Simulation summary

r²SCAN gives TiSiAs in P4/nmm, tetragonal an enthalpy of formation of -0.66 eV per atom. r²SCAN gives LiPtTe in P63mc an enthalpy of formation of -0.61 eV per atom. r2SCAN+rVV10 gives KAsO2 in Pbcm, orthorhombic an enthalpy of formation of -1.71 eV per atom. vdW-DF-cx gives NbSbHS2 in P-6m2, hexagonal an enthalpy of formation of -0.59 eV per atom. As measured, ZrPd3 (P63/mmc) has a formation enthalpy of -338 kJ/mol. r²SCAN gives ZrPd3 in Pm-3m, cubic an enthalpy of formation of -0.82 eV per atom. optB86b-vdW gives NbO2Cl in P21/m, monoclinic an enthalpy of formation of -2.41 eV per atom. r²SCAN predicts that K3BaMgSi in P-3m1, trigonal has an enthalpy of formation of -0.12 eV per atom. rev-vdW-DF2 predicts that Y2Se3Br in C2/m, monoclinic has an enthalpy of formation of -1.77 eV per atom. r²SCAN predicts that ScO(HCO2) in Pmm2 has an enthalpy of formation of -1.87 eV per atom. In experiments on CaTaN2 (R-3m), the formation enthalpy is -643.7 kJ/mol (powder, high-temperature oxide melt drop solution calorimetry). GGA-PBEsol gives CaTaN2 in Fd-3m, cubic an enthalpy of formation of -1.38 eV per atom. r²SCAN predicts that NpB6 in Pm-3m, cubic has an enthalpy of formation of -0.47 eV per atom. r2SCAN+rVV10 predicts that WSi2P4 in P63/mmc, hexagonal has an enthalpy of formation of -0.29 eV per atom. r²SCAN predicts that Li3Sc(BO3)2 in P1, triclinic has an enthalpy of formation of -2.77 eV per atom. r²SCAN predicts that CsGa3 in I-4m2, tetragonal has an enthalpy of formation of -0.23 eV per atom. r²SCAN predicts that CsRbS in F-43m, cubic has an enthalpy of formation of -1.21 eV per atom. r²SCAN gives Li2Ca4Si2O9 in I-42m, tetragonal an enthalpy of formation of -3.07 eV per atom. r2SCAN+rVV10 gives LiSbS2 in Cmc21, orthorhombic an enthalpy of formation of -0.75 eV per atom. r2SCAN+rVV10 predicts that NaBSe3 in Cc, monoclinic has an enthalpy of formation of -0.51 eV per atom. r2SCAN+rVV10 predicts that Ga(NH3)H3 in R3m, rhombohedral has an enthalpy of formation of -0.17 eV per atom. r2SCAN+rVV10 predicts that AcAuSb2 in P4/nmm, tetragonal has an enthalpy of formation of -0.84 eV per atom. r2SCAN+rVV10 gives KBaInI4 in I212121, orthorhombic an enthalpy of formation of -1.51 eV per atom. HSE06+D3 predicts that Cu3Sn4Se2I7 in P3m1 has an enthalpy of formation of -0.39 eV per atom. r²SCAN predicts that NaLiTe in P63mc, hexagonal has an enthalpy of formation of -1.14 eV per atom. r²SCAN predicts that OsCu2AlSi in I4mm, tetragonal has an enthalpy of formation of -0.28 eV per atom. r²SCAN predicts that Tl2SrO2 in R-3m, rhombohedral has an enthalpy of formation of -1.63 eV per atom. r2SCAN+rVV10 predicts that Li2GeSeS2 in Cmc21, orthorhombic has an enthalpy of formation of -0.99 eV per atom. r2SCAN+rVV10 gives KNaMg2H6 in Fm-3m, cubic an enthalpy of formation of -0.33 eV per atom. r²SCAN gives BaGa2O4 in I-4, tetragonal an enthalpy of formation of -2.39 eV per atom. r2SCAN+D4 gives (NO2)ClF4 in I4/mcm an enthalpy of formation of -0.56 eV per atom. r2SCAN+rVV10 gives SbAsO3 in P21/c an enthalpy of formation of -1.35 eV per atom. r2SCAN+rVV10 gives Ca3Sn4Te7 in R-3m, rhombohedral (no spin) an enthalpy of formation of -0.94 eV per atom. r2SCAN+rVV10 predicts that PdTl2H4 in I4/mmm has an enthalpy of formation of 0.17 eV per atom.